Relaxed structures from a DFT study of interstitial Ni in ZnSe (F-43m)

They can include metastable forms and reference structures, such as a clean host or a free molecule. Learned potentials proposed many of the starting structures, and made any amorphous part.

A periodic cell (NiSe27Zn27, charge +1, atomic moments summing to 1 μB), relaxed in r2SCAN:
55
Lattice="-8.4998 0 8.4998 0 8.4998 8.4998 -8.4998 8.4998 0" pbc="T T T"
Zn -0.059 0.057 0.047
Zn -2.783 2.764 0.024
Zn -5.662 5.652 0.047
Zn -2.758 0.066 2.731
Zn -0.049 2.761 2.758
Zn -2.838 5.638 2.828
Zn -5.663 8.458 2.829
Se -4.248 4.217 4.234
Se -7.08 7.046 4.237
Se -9.91 9.885 4.249
Zn -5.663 0.062 5.646
Zn -2.837 2.825 5.649
Zn -5.666 5.638 5.647
Zn -11.291 5.66 5.649
Zn -0.047 5.652 5.646
Zn -2.839 8.459 5.644
Zn -5.668 11.232 5.648
Zn -8.493 8.458 5.651
Se -7.082 4.218 7.061
Se -4.25 7.046 7.059
Se -9.917 7.058 7.076
Se -12.733 9.897 7.077
Se -7.094 9.873 7.073
Se -9.911 12.716 7.069
Zn -5.662 2.828 8.469
Zn -8.492 5.643 8.464
Zn -2.843 5.64 8.464
Zn -11.328 8.482 8.491
Zn -5.67 8.458 8.464
Zn -8.503 11.306 8.486
Se -9.914 4.231 9.895
Se -12.733 7.056 9.91
Se -7.096 7.059 9.889
Se -15.555 9.885 9.9
Se -9.917 9.891 9.899
Se -4.272 9.888 9.889
Se -12.742 12.719 9.896
Se -7.089 12.715 9.902
Se -9.91 15.536 9.893
Zn -5.669 5.657 11.255
Zn -8.506 8.484 11.305
Zn -11.333 11.309 11.311
Zn -5.669 11.325 11.324
Zn -8.491 14.14 11.33
Se -9.914 7.057 12.721
Se -12.738 9.872 12.724
Se -7.094 9.896 12.72
Se -15.591 12.691 12.717
Se -9.923 12.721 12.728
Se -12.737 15.581 12.711
Zn -8.495 11.329 14.14
Ni -14.155 14.162 14.127
Se -9.913 9.884 15.543
Se -12.743 12.696 15.578
Se -15.58 15.565 15.574

A periodic cell (NiSe27Zn27, charge +3, net moment 3 μB), relaxed in HSE06 with forces of up to 0.18 eV/Å left:
55
Lattice="-8.4998 0 8.4998 0 8.4998 8.4998 -8.4998 8.4998 0" pbc="T T T"
Zn -0.089 0.077 0.075
Zn -2.744 2.737 0.059
Zn -5.681 5.653 0.128
Zn -2.739 0.086 2.7
Zn -0.087 2.738 2.722
Zn -2.843 5.648 2.842
Zn -5.662 8.472 2.844
Se -4.251 4.214 4.234
Se -7.08 7.042 4.236
Se -9.913 9.889 4.248
Zn -5.668 0.105 5.65
Zn -2.848 2.825 5.647
Zn -5.664 5.648 5.646
Zn -11.209 5.66 5.625
Zn -8.49 8.469 5.642
Zn -5.673 11.214 5.648
Zn -0.136 5.65 5.666
Zn -2.843 8.471 5.652
Se -7.075 4.215 7.061
Se -4.248 7.042 7.061
Se -9.91 7.065 7.075
Se -12.726 9.893 7.077
Se -7.097 9.874 7.068
Se -9.93 12.691 7.08
Zn -8.486 5.65 8.45
Zn -5.658 2.823 8.459
Zn -2.84 5.644 8.462
Zn -11.331 8.489 8.492
Zn -5.665 8.474 8.451
Zn -8.503 11.313 8.491
Se -9.916 4.253 9.894
Se -12.732 7.058 9.927
Se -7.099 7.064 9.867
Se -15.55 9.889 9.906
Se -9.917 9.879 9.899
Se -4.279 9.893 9.885
Se -12.728 12.697 9.873
Se -7.097 12.698 9.924
Se -9.912 15.53 9.896
Zn -5.656 5.649 11.158
Zn -8.502 8.492 11.303
Zn -11.329 11.313 11.31
Zn -5.669 11.323 11.334
Zn -8.491 14.143 11.334
Se -9.923 7.067 12.721
Se -12.736 9.877 12.733
Se -7.101 9.893 12.717
Se -15.592 12.736 12.717
Se -9.905 12.697 12.721
Se -12.77 15.541 12.731
Zn -8.481 11.329 14.142
Ni -14.15 14.121 14.142
Se -9.912 9.887 15.539
Se -15.563 15.53 15.546
Se -12.724 12.717 15.598

A periodic cell (NiSe27Zn27, charge +3, net moment 3 μB), relaxed in DD-RSH-CAM with forces of up to 0.25 eV/Å left:
55
Lattice="-8.4998 0 8.4998 0 8.4998 8.4998 -8.4998 8.4998 0" pbc="T T T"
Zn -0.064 0.051 0.049
Zn -2.753 2.743 0.053
Zn -5.686 5.652 0.137
Zn -2.769 0.046 2.74
Zn -0.064 2.754 2.737
Zn -2.852 5.647 2.834
Zn -5.67 8.47 2.831
Se -4.253 4.215 4.239
Se -7.08 7.044 4.235
Se -9.911 9.891 4.246
Zn -5.672 0.142 5.648
Zn -2.845 2.822 5.647
Zn -11.172 5.658 5.626
Zn -5.665 5.654 5.647
Zn -8.488 8.472 5.638
Zn -5.675 11.171 5.646
Zn -0.158 5.645 5.662
Zn -2.845 8.471 5.654
Se -7.075 4.216 7.058
Se -4.25 7.043 7.063
Se -9.899 7.07 7.081
Se -12.726 9.898 7.088
Se -7.1 9.865 7.081
Se -9.935 12.692 7.09
Zn -5.663 2.827 8.467
Zn -8.481 5.648 8.456
Zn -2.842 5.652 8.473
Zn -11.328 8.487 8.491
Zn -5.659 8.47 8.464
Zn -8.507 11.306 8.492
Se -9.913 4.255 9.896
Se -12.733 7.065 9.916
Se -7.106 7.071 9.874
Se -15.553 9.887 9.899
Se -9.919 9.875 9.899
Se -4.273 9.89 9.892
Se -12.724 12.694 9.88
Se -7.104 12.695 9.916
Se -9.909 15.536 9.895
Zn -5.66 5.648 11.143
Zn -8.508 8.489 11.306
Zn -11.326 11.306 11.307
Zn -5.663 11.327 11.327
Zn -8.488 14.151 11.325
Se -9.933 7.066 12.714
Se -12.734 9.867 12.72
Se -7.107 9.902 12.705
Se -15.58 12.736 12.726
Se -9.899 12.697 12.708
Se -12.772 15.549 12.733
Zn -8.484 11.33 14.143
Ni -14.141 14.134 14.145
Se -9.91 9.886 15.536
Se -15.569 15.546 15.544
Se -12.726 12.714 15.583

A periodic cell (NiSe27Zn27), relaxed in DD-RSH-CAM:
55
Lattice="-8.4998 0 8.4998 0 8.4998 8.4998 -8.4998 8.4998 0" pbc="T T T"
Zn -2.752 2.757 0.011
Zn -5.653 5.646 0.071
Zn -2.724 0.068 2.731
Zn -0.026 2.745 2.751
Zn -5.647 2.828 2.825
Zn -2.827 5.648 2.827
Zn -8.477 5.682 2.827
Zn -5.662 8.497 2.841
Se -4.244 4.24 4.248
Se -7.08 7.087 4.259
Se -9.889 9.9 4.259
Zn -5.632 0.097 5.638
Zn -2.826 2.825 5.652
Zn -8.485 2.855 5.652
Zn -0.086 5.638 5.653
Zn -5.661 5.666 5.661
Zn -8.514 8.472 5.691
Zn -2.847 8.501 5.653
Zn -5.721 11.258 5.711
Se -7.086 4.261 7.082
Se -9.939 7.061 7.104
Se -4.258 7.09 7.076
Se -12.725 9.927 7.102
Se -7.125 9.873 7.144
Se -9.931 12.721 7.098
Zn -5.657 2.85 8.475
Zn -8.479 5.69 8.51
Zn -2.827 5.681 8.465
Zn -11.318 8.517 8.524
Zn -5.687 8.457 8.528
Zn -8.541 11.316 8.544
Se -9.899 4.239 9.898
Se -12.737 7.083 9.932
Se -15.55 9.88 9.866
Se -4.25 9.903 9.887
Se -7.092 12.727 9.93
Se -12.727 12.751 9.858
Se -9.863 15.57 9.859
Se -7.063 7.041 9.981
Se -9.96 9.935 9.979
Zn -8.507 8.504 11.324
Zn -14.082 14.109 11.347
Zn -11.411 11.414 11.402
Se -9.934 7.085 12.737
Se -7.093 9.931 12.73
Se -9.885 12.764 12.739
Se -12.668 15.759 12.718
Se -12.777 9.915 12.77
Se -15.722 12.656 12.77
Ni -13.815 13.836 13.791
Zn -11.315 14.16 14.125
Se -9.869 9.879 15.547
Se -15.501 15.507 15.494
Se -12.749 12.688 15.682
Zn -16.923 16.949 16.922
